Computed values

1. C1 Hg1 Se1 Si1, 2D sheet, +1.5% biaxial strain in its plane: WC average DOS within approximately ±0.2 eV of the Fermi level 0.410 states/eV per atom
2. Ge6 Ti2 W1 (space group #21), +3% biaxial strain in the (001) plane, other dimensions held: PBEsol theoretical band-gap energy 0.0 eV
3. In3AlGaN2P3 (space group Cm): SevenNet-l3i5 (machine-learned potential) wavenumber of the lowest-lying optical phonon at the Brillouin zone centre (negative if imaginary) 57.28 cm^-1
4. w-BN (space group P63mc): PW91 wavenumber of the lowest-lying optical phonon at the Brillouin zone centre (negative if imaginary) 473.7 cm^-1, mean clamped-ion dielectric constant 4.601, direction-averaged n(0) 2.145, optical birefringence (extraordinary minus ordinary) 0.037; vs experiment: BN (hexagonal layered (hBN), P63/mmc): size of the birefringence = 0.9 (single crystal, at 250 nm, optically negative, imaging spectroscopic ellipsometry); BN (zincblende, F-43m): electronic permittivity = 4.46 (300 K), refractive index = 2.117 (visible range)
5. defect chalcopyrite HgGa2Se4 (space group I-4): PBE theoretical band-gap energy 1.1 eV; vs experiment: band gap = 1.95 eV (defect chalcopyrite, 298 K)
6. S3 Te1 W2 (space group #156): HSEsol theoretical band-gap energy 0.9 eV
7. Al1 Cu2 Ga1 O4 (space group #164): PBE static dielectric constant κ 10
8. C1 Hf3 N2 (space group #164): PBE ΔEf -1.6 eV atom⁻¹
9. Mn1 Rb1 Te2 (space group #119), +3% biaxial strain in the (001) plane: LDA theoretical band-gap energy 0.0 eV
10. KMgH3 (space group Pm-3m), -0.75% biaxial strain in the (001) plane: PBE (remark: without LO-TO splitting) maximum zone-center phonon frequency (no LO-TO splitting) 1191 cm^-1
11. C15 CaIr2: PET-OMat-S (machine-learned potential) B0 166 GPa
12. GaAl3Sb4 (space group R3m), +1.5% biaxial strain in the (0001) plane: PET-OMat-S (machine-learned potential) volume 31 A^3/atom
13. Mo5 W3 (space group #5), -1.2% biaxial strain in the (001) plane: PET-OMAD-S (machine-learned potential) volume 15 A^3/atom
14. Li2 Mn1 O8 V3 (space group #160), at 2 GPa: PW91 CBM effective mass 1.69 mₑ
15. F5 Mg1 Sb1 (space group #14), -0.8% biaxial strain in the (010) plane: PET-MAD-S 1.6 (machine-learned potential) strain-induced change in total energy 0.391 meV/atom, mean in-plane stress σ∥ (positive = tensile) -0.586 GPa
16. SiGe (space group Amm2), +2.4% biaxial strain in the (100) plane, other dimensions held: GFN1-xTB (tight binding) (remark: without LO-TO splitting) maximum zone-center phonon frequency (no LO-TO splitting) 354 cm^-1; vs experiment: Si0.5Ge0.5 (diamond-type random alloy, Fd-3m): highest zone-centre phonon = 490 cm⁻¹ (film, 300 K, Raman scattering)
17. Mo1 Si8 Ti2 W1 (space group #21): PBE volume 14 A^3/atom
18. Bi1 Sb1 Te3 (space group #166), R-3m order with 0% unlike pairs: revPBE+D3(BJ) theoretical band-gap energy 0.0 eV
19. AuBr (space group P42/ncm): r2SCAN+rVV10 volume 27 A^3/atom; vs experiment: volume = 28.02 Å³/atom (diffraction)
20. TiGeSi2N4O2 (space group P1), +1% uniaxial strain along [010]: LDA theoretical band-gap energy 2.5 eV
21. Cu1 Ga1 O2 (space group #156), at 4 GPa: SevenNet-l3i5 (machine-learned potential) volume 12 A^3/atom; vs experiment: Cu1 Ga1 O2 (R-3m) at ambient pressure: volume = 11.32 Å³/atom (diffraction)
22. Zr2TiN3 (space group C2/m), C2/m order with 44% unlike pairs: PBE unit cell dimension a 16.50 Å, b-axis lattice constant 3.179 Å, c-axis lattice parameter 5.502 Å, density ρ 6.642 g/cc, nearest-neighbor distance averaged over all atoms 2.213 Å, lattice angle β of the conventional cell 109.4 °
23. C4 Mo3 Nb3 (space group #99), at 2.5 GPa: PBEsol average DOS within approximately ±0.2 eV of the Fermi level 0.469 states/eV per atom
24. Ga2 N3 Sc1 (space group #186): PET-OMat-S (machine-learned potential) ΔEf -0.9 eV atom⁻¹
25. Ti2CoCu (space group P4/mmm), +1% biaxial strain in the (100) plane: PBEsol volume 13 A^3/atom
26. α-LiFePO4: LDA (remark: not the ground state) largest local spin magnetic moment μ_spin 3.570 Bohr magnetons; vs experiment: ordered moment = 3.93 μB (olivine, single crystal, for Fe, 10 K, single-crystal neutron diffraction)
27. CuPt-ordered GaAlAs2 (space group #160): GFN1-xTB (tight binding) volume 23 A^3/atom
28. O6 Sn1 Sr1 Ti2 (space group #121): MACE-MPA-0 (machine-learned potential) volume 12 A^3/atom
29. In1 S1, 2D sheet, +2.4% uniaxial strain along a shortest lattice vector, other dimensions held: PBE+D3(BJ)+SOC strain-induced change in total energy 3.344 meV/atom, in-plane uniaxial stress (+ tensile, − compressive) 1.312 N/m
30. Hf2 Pt1 Se4 Te2 (space group #156): PBEsol average DOS within approximately ±0.2 eV of the Fermi level 0.182 states/eV per atom
31. Cu1 Li1 O1 (space group #63): PBEsol density ρ 3.877 g/cc, nearest-neighbor distance averaged over all atoms 1.833 Å, unit cell dimension a 3.364 Å, b-axis lattice constant 9.146 Å, c-axis lattice parameter 4.817 Å, mean bond length between the Li site and its 4 nearest neighbours 2.239 Å
32. Be1 Hg1 S4 Zn2 (space group #156): MACE-MPA-0 (machine-learned potential) Hill shear modulus 28.43 GPa, Young's modulus (Voigt–Reuss–Hill average) 74.88 GPa, C11 101.7 GPa, C12 51.27 GPa, C13 40.36 GPa, C33 150.5 GPa